Calculated properties

formula & symmetry & theory & atomic volume [A^3/atom] & expt. \\
\hline
MgAgSb & F-43m & r²SCAN & 23.0 & MgAgSb (I-4c2): volume = 22.27 Å³/atom (diffraction) \\